DFT results

We ran GGA-PBEsol on Al incorporated on the Si sublattice (AlSi) in Ge₃Si₃N₈ (space group #174) (1 in 6) and found that its unit-cell edge length a is 7.873 Å, its cell parameter along the c axis is 3.007 Å, its mean distance between the dopant and its 4 nearest neighbours is 1.842 Å and its relative change in volume per atom is 1.801 %.

We ran PBE+D3(BJ) on Sb incorporated on the Se sublattice (SbSe) (site 3 of 4) in InGa₃Se₄ (space group #156) (under -1% of biaxial strain in the (0001) plane, 6.25% Sb) and found that its unit-cell edge length a is 3.795 Å, its cell parameter along the c axis is 16.36 Å, its mean distance between the dopant and its 3 nearest neighbours is 2.838 Å and its relative change in volume per atom is 1.265 %.

When InYAl₂N₄ (space group #156) is calculated with GGA-PBE, the unit-cell edge length a is 3.396 Å, the cell parameter along the c axis is 11.06 Å, the density is 4.714 g cm⁻³, the ⟨dNN⟩ is 1.983 Å and the average bond length from In to its 4 closest atoms is 2.143 Å.

We ran PBE+D3(BJ) on Ta incorporated on the Zr sublattice (TaZr) in ZrMoS₃Te (space group #156) (1 in 4) and found that its unit-cell edge length a is 3.300 Å, its cell parameter along the c axis is 12.79 Å, its mean distance between the dopant and its 3 nearest neighbours is 2.441 Å and its relative change in volume per atom is -1.487 %.

When TaSi3C4 (space group P3m1) is calculated with GGA-PBE, the unit-cell edge length a is 3.154 Å and the cell parameter along the c axis is 10.67 Å.

We ran GGA-PBE on NaLaSn₂O₆ (space group #38) and found that its unit-cell edge length a is 8.257 Å, its b is 5.748 Å, its cell parameter along the c axis is 5.749 Å, its density is 6.028 g cm⁻³, its ⟨dNN⟩ is 2.197 Å and its average bond length from Na to its 12 closest atoms is 3.018 Å.

When Te incorporated on the As sublattice (TeAs) in K₂Be₂AsP (space group #187) (1 in 4) is calculated with GGA-PBEsol, the unit-cell edge length a is 3.824 Å, the cell parameter along the c axis is 10.37 Å, the mean distance between the dopant and its 3 nearest neighbours is 2.368 Å and the relative change in volume per atom is 2.606 %.

When C substituting for N in ZrN (space group I4/mmm) (under -3% of biaxial strain in the (001) plane, 12.5% C) is calculated with GGA-PBE, the unit-cell edge length a is 3.153 Å, the cell parameter along the c axis is 4.679 Å, the mean distance between the dopant and its 6 nearest neighbours is 2.250 Å and the relative change in volume per atom is 0.466 %.

When Sn substituting for Sb (4-fold site) in B2AlAsSb2 (space group P3m1) (1 in 8) is calculated with GGA-PBEsol, the unit-cell edge length a is 3.779 Å, the cell parameter along the c axis is 9.520 Å, the mean distance between the dopant and its 4 nearest neighbours is 2.305 Å and the relative change in volume per atom is -0.265 %.

We ran GGA-PBE on Hg substituting for In (site 1 of 2) in In2AlGaSb4 (space group R3m) (1 in 8) and found that its unit-cell edge length a is 4.531 Å, its cell parameter along the c axis is 44.73 Å, its mean distance between the dopant and its 4 nearest neighbours is 2.811 Å and its relative change in volume per atom is -0.388 %.

When ScTlSe₂ (space group #166) is calculated with GGA-PBEsol, the unit-cell edge length a is 3.901 Å, the cell parameter along the c axis is 22.76 Å, the density is 6.763 g cm⁻³, the ⟨dNN⟩ is 2.834 Å and the separation of the closest pair of atoms is 2.708 Å. When ScTlSe2 (R-3m) is measured, a = 3.937, c = 23.194 Å (powder).

We ran GGA-PBEsol on O substituting for N in Zr2CN (space group P-6m2) (1 in 8) and found that its unit-cell edge length a is 3.215 Å, its cell parameter along the c axis is 10.97 Å, its mean distance between the dopant and its 8 nearest neighbours is 2.441 Å and its relative change in volume per atom is 0.036 %.

When beta-AgMgSb (space group #129) is calculated with GGA-PBE, the unit-cell edge length a is 4.455 Å, the cell parameter along the c axis is 6.895 Å, the density is 6.162 g cm⁻³, the ⟨dNN⟩ is 2.929 Å and the separation of the closest pair of atoms is 2.903 Å.

When In₂GaAl₂P₅ (space group #160) is calculated with GGA-PBEsol, the unit-cell edge length a is 3.977 Å and the cell parameter along the c axis is 48.80 Å.

When HfZrTiSe₆ (space group #149) is calculated with PBE+D3(BJ), the unit-cell edge length a is 6.321 Å, the cell parameter along the c axis is 5.969 Å, the density is 6.362 g cm⁻³, the ⟨dNN⟩ is 2.597 Å and the mean spacing of neighbouring layers is 5.969 Å.

When InGaSeTe (space group P-6m2) is calculated with PBE+D3(BJ), the unit-cell edge length a is 4.056 Å and the cell parameter along the c axis is 16.81 Å.

When BeHg₃Zn₂S₆ (space group #8) is calculated with r2SCAN meta-GGA, the unit-cell edge length a is 20.71 Å, the b is 3.913 Å, the cell parameter along the c axis is 6.806 Å and the lattice angle β of the conventional cell is 109.0 deg.

When Bi incorporated on the Mo sublattice (BiMo) (site 1 of 3) in Mo₃ReSe₈ (space group #25) (1 in 6) is calculated with PBE+D3(BJ), the unit-cell edge length a is 3.410 Å, the b is 12.38 Å, the cell parameter along the c axis is 5.837 Å, the mean distance between the dopant and its 6 nearest neighbours is 2.761 Å and the relative change in volume per atom is 4.723 %.

We ran GGA-PBEsol on HfRu (space group #166) and found that its unit-cell edge length a is 4.527 Å, its cell parameter along the c axis is 5.549 Å, its density is 14.14 g cm⁻³, its ⟨dNN⟩ is 2.773 Å and its average bond length from Hf to its 8 closest atoms is 2.773 Å.

We ran r2SCAN meta-GGA on Br incorporated on the Se sublattice (BrSe) in Zr₂As₃Se (space group #99) (1 in 4) and found that its unit-cell edge length a is 3.827 Å, its cell parameter along the c axis is 8.068 Å, its mean distance between the dopant and its 5 nearest neighbours is 2.934 Å and its relative change in volume per atom is 0.765 %.

When FeCo2 (space group P-6m2) is calculated with GGA-PBEsol, the unit-cell edge length a is 2.442 Å, the cell parameter along the c axis is 12.02 Å, the density is 9.293 g cm⁻³, the ⟨dNN⟩ is 2.439 Å and the separation of the closest pair of atoms is 2.435 Å.

When In₄As₃P (space group #215) is calculated with GGA-PBEsol, the unit-cell edge length a is 6.039 Å.

When InAlO₃ (space group #161) is calculated with r2SCAN meta-GGA, the unit-cell edge length a is 5.145 Å, the cell parameter along the c axis is 13.32 Å, the density is 6.194 g cm⁻³, the ⟨dNN⟩ is 1.930 Å and the average bond length from In to its 6 closest atoms is 2.195 Å.

We ran GGA-PBEsol on Nb incorporated on the Sb sublattice (NbSb) in costibite (cobalt antimony sulfide) (1 in 8) and found that its unit-cell edge length a is 3.593 Å, its b is 4.754 Å, its cell parameter along the c axis is 5.741 Å, its mean distance between the dopant and its 4 nearest neighbours is 2.383 Å and its relative change in volume per atom is -0.558 %.

When NiCoB2 (space group P21/m) is calculated with r2SCAN meta-GGA, the unit-cell edge length a is 3.886 Å, the b is 2.979 Å, the cell parameter along the c axis is 5.636 Å, the density is 7.451 g cm⁻³, the ⟨dNN⟩ is 1.933 Å and the lattice angle β of the conventional cell is 107.9 deg.

We ran r2SCAN meta-GGA on N incorporated on the O sublattice (NO) (6-fold site) in A-type yttrium oxide (space group #164) (5.56% N) and found that its unit-cell edge length a is 3.665 Å, its cell parameter along the c axis is 5.851 Å, its mean distance between the dopant and its 6 nearest neighbours is 2.595 Å and its relative change in volume per atom is 0.517 %.

When PdSeS (space group #14) is calculated with GGA-PBEsol, the unit-cell edge length a is 7.299 Å, the b is 5.615 Å and the cell parameter along the c axis is 5.730 Å.

When Sr₂CuO₂Br₂ (space group #139) is calculated with PBE+D3(BJ), the unit-cell edge length a is 3.992 Å and the cell parameter along the c axis is 17.10 Å. In the lab, it shows a = 3.991, c = 17.136 Å (diffraction).

We ran GGA-PBEsol on CuGaSeS (space group #123) and found that its unit-cell edge length a is 3.603 Å, its cell parameter along the c axis is 5.136 Å, its density is 6.085 g cm⁻³, its ⟨dNN⟩ is 2.548 Å, its average bond length from Se to its 6 closest atoms is 2.554 Å and its average bond length from S to its 6 closest atoms is 2.554 Å.

We ran GGA-PBE on substitutional Ga (GaIn) in body-centered tetragonal indium (12.5% Ga) and found that its unit-cell edge length a is 3.399 Å, its cell parameter along the c axis is 4.569 Å, its mean distance between the dopant and its 12 nearest neighbours is 3.343 Å and its relative change in volume per atom is -3.624 %.

We ran GGA-PBE on SnPN₃ (space group #38) and found that its unit-cell edge length a is 3.028 Å, its b is 5.506 Å, its cell parameter along the c axis is 8.463 Å, its density is 4.513 g cm⁻³, its ⟨dNN⟩ is 1.735 Å and its average bond length from Sn to its 5 closest atoms is 2.089 Å.

We ran r2SCAN meta-GGA on Si incorporated on the As sublattice (SiAs) (site 5 of 6) in GaB₅As₆ (space group #8) (1 in 18) and found that its unit-cell edge length a is 13.06 Å, its b is 3.423 Å, its cell parameter along the c axis is 8.343 Å, its mean distance between the dopant and its 4 nearest neighbours is 2.044 Å and its relative change in volume per atom is -0.681 %.